Calculated properties

orthorhombic SrCaPd₂Ag₂ [Imm2, no. 44] was studied in LAK, where its density of states within about 0.4 eV of the Fermi level equals 0.327 states/eV per atom.
Within SCAN, a lead-on-arsenic substitution (Pb_As) in hexagonal Zr₄C₂SbAs [P-6m2, no. 187] (1 in 4) is found to have a density of states within about 0.4 eV of the Fermi level of 0.446 states/eV per atom.
Within DFT-HSE06, cubic V [Im-3m, no. 229] is found to have a theoretical band gap of 0.0 eV. Experiment gives V (Im-3m) a band gap of 0 eV (a metal, no gap).
Within EAM (force field), trigonal Ag₂Al₇ [P-31m, no. 162] is found to have a volume of 17 Å³ per atom.
Within DFT-r2SCAN, tetragonal ScAu₄ [I4/m, no. 87] is found to have a density of states within about 0.2 eV of the Fermi level of 0.275 states/eV per atom.
Within DFT-r2SCAN, a (10-10) surface slab of Pd₆InBi₂ (about 13 Å thick (on the ordered crystal's own axes), with Ni for the outermost Pd) is found to have a theoretical band gap of 0.0 eV.
Within DFT-r2SCAN, a lead-on-vanadium substitution (Pb_V) in monoclinic CaV₂O₅ [P2₁/m, no. 11] (1 in 8) is found to have a substitution energy of 5.3 eV.
Within EAM (force field), Pd5Ag7 [C2/m] is found to have a bulk modulus of 129 GPa.
The (100) facet of tetragonal BaSe₂S [P-42₁m, no. 113] (10.6 Å film) was studied in DFT-PBEsol, where its surface energy equals 0.4 J/m².
Within DFT-PBEsol, ScAuSnS2Se [Cmcm] is found to have a volume of 22 Å³ per atom.
Within DFT-HSE06, the (100) facet of tetragonal Cd₄FeOSe₄ [I-4, no. 82] (4.5 Å film) (remark: doubtful: it includes the strain energy of another functional's geometry) is found to have a surface energy of 0.6 J/m².
Within DFT-r2SCAN, an aluminum-on-iron substitution (Al_Fe) in L12 FePd₃ [Pm-3m, no. 221] (12.5% Al) is found to have a density of states within about 0.4 eV of the Fermi level of 0.688 states/eV per atom, a spin polarisation near the Fermi level of -36.53 %, a net spin moment of the cell of 30.98 μB and a largest spin moment on one atom of 3.576 μB.
Within SG4, Sr substituting for La (16-fold site) in La2Pd5Zn2 [P4/mmm] (1 in 8) is found to have a density of states within about 0.4 eV of the Fermi level of 0.399 states/eV per atom.
Within DFT-HSE06, the (11-20) facet of rhombohedral ScMoO₂ [R-3m, no. 166] (6.0 Å film) (remark: doubtful: it includes the strain energy of another functional's geometry) is found to have a surface energy of 0.1 J/m².
The (100) facet of tetragonal Mg₅Se₄Te [I-4m2, no. 119] (4.3 Å film) was studied in WC (remark: doubtful: it includes the strain energy of another functional's geometry), where its surface energy equals 0.5 J/m².
Within DFT-r2SCAN, the (11-20) facet of hexagonal Mn₃N [P-6m2, no. 187] (6.4 Å film) (remark: doubtful) is found to have a surface energy of 1.4 J/m².
The (100) facet of tetragonal LaIr₂In₂ [I4/mmm, no. 139] (4.3 Å film) was studied in r2SCAN+SOC, where its density of states within about 0.2 eV of the Fermi level equals 0.552 states/eV per atom.
trigonal CaMgZn₂Al₂ [P-3m1, no. 164] was studied in DFT (LDA), where its density of states within about 0.4 eV of the Fermi level equals 0.386 states/eV per atom.
An antimony-on-silicon substitution (Sb_Si) (next to 3 Hf and 6 Pt) in monoclinic Hf₃Pt₄Si₄ [C2/m, no. 12] (1 in 12) was studied in DFT-r2SCAN, where its density of states within about 0.4 eV of the Fermi level equals 0.309 states/eV per atom.
Within DFT (LDA), orthorhombic Ti₈Al₇Ge [Immm, no. 71] (close pair) (remark: doubtful: it includes the strain energy of another functional's geometry) is found to have an interaction energy of the pair (negative for attraction) of 0.059 eV.
The (100) facet of monoclinic V₉Ir [C2/m, no. 12] (12.0 Å film) was studied in DFT-r2SCAN, where its work function equals 3.8 eV.
Within DFT-PBEsol, a (110) surface slab of Ti₃RhPt₂ (about 8 Å thick ({110} on the underlying tetragonal axes)) is found to have a lattice constant a of 3.983 Å, a lattice constant b of 11.19 Å, a mean distance to the nearest neighbour of 2.668 Å and a height between the outermost atoms of 6.330 Å.
A scandium-on-lanthanum substitution (Sc_La) in orthorhombic LaPd₄Al [Cmmm, no. 65] (1 in 6) was studied in DFT-r2SCAN, where its substitution energy equals 1.1 eV.
Within HISS, the (110) facet of tetragonal Ba₄Mg₃Ag [P4/mmm, no. 123] (8.9 Å film) is found to have a work function of 2.5 eV.
Within DFT-HSE06, monoclinic Sr₆Te₃S₂Se [C2, no. 5] is found to have a formation energy of -2.1 eV per atom.
Within BLYP, Y3Zn2Ga [C2/m] is found to have a density of states within about 0.4 eV of the Fermi level of 0.815 states/eV per atom.
Within DFT-r2SCAN, a chromium-on-tantalum substitution (Cr_Ta) in cubic perovskite KTaO₃ (25% Cr) is found to have a net spin moment of the cell of 1 μB and a largest spin moment on one atom of 1.029 μB.
Within HSE03, CuGaAl [P4/nmm] is found to have a density of states within about 0.4 eV of the Fermi level of 0.245 states/eV per atom.
Within SevenNet-0 (machine-learned potential), orthorhombic PtAuGa₂ [Pmc2₁, no. 26] (remark: doubtful: it relaxed to a cell whose proportions differ from the given one's by over 8%) is found to have a lowest optical phonon at the zone centre (negative if imaginary) of 31.80 cm⁻¹.
Sn substituting for Ru in BiRuF6 [R-3] (1 in 4) was studied in DFT-PBEsol, where its substitution energy equals -3.0 eV.
Within SOGGA, a selenium-on-bromine substitution (Se_Br) in tetragonal InSb₂O₄Br [P4/mmm, no. 123] (1 in 4) (remark: doubtful) is found to have a net spin moment of the cell of 0.260 μB and a largest spin moment on one atom of 0.091 μB.
orthorhombic K₂PdH₃Cl [Amm2, no. 38] was studied in DFT-HSE06, where its lattice constant a equals 3.936 Å, its lattice constant b equals 9.209 Å, its lattice constant c equals 7.723 Å, its density equals 2.647 g/cm³, its mean distance to the nearest neighbour equals 2.072 Å and its mean distance from Cl to its nearest neighbour equals 2.454 Å.